[LDA] Cu2AuZn3 in P4/mmm: formation energy from the elements = -0.13 eV per atom
[r2SCAN+D3(BJ)] InAl3Sb4 in P3m1, +1% biaxial strain in the (11-20) plane: mean atomic volume = 30.8 Å³/atom
[r2SCAN] Pt7Mg in Fm-3m: formation energy from the elements = -0.36 eV per atom [experiment: formation enthalpy = -211.2 kJ/mol, or -0.2736 eV/atom (powder, 298 K, solution calorimetry in liquid tin)]
[SevenNet-0 (machine-learned potential)] CuInSiTe4 in I-4: compression modulus = 25 GPa
[PET-OMat-S (machine-learned potential)] Pb7Si in P-43m (remark: without LO-TO splitting): maximum zone-center phonon frequency (no LO-TO splitting) = 246 1/cm
[HSE06] Ag2CdGeS4 in I-4: calculated smallest valence-to-conduction band gap at the same k-point = 1.972 eV [experiment: Ag2CdGeS4 (orthorhombic, Pna2_1, Pna21): band gap = 2.32 eV]
[HSE06] In5N2PSbAs in Cm: DOS near E_F (about ±0.2 eV) = 0.048 states/eV per atom
[r2SCAN] RbSeO4 in P-1 (remark: doubtful: it relaxed to a cell whose proportions differ from the given one's by over 8%; without LO-TO splitting): maximum zone-center phonon frequency (no LO-TO splitting) = 962 1/cm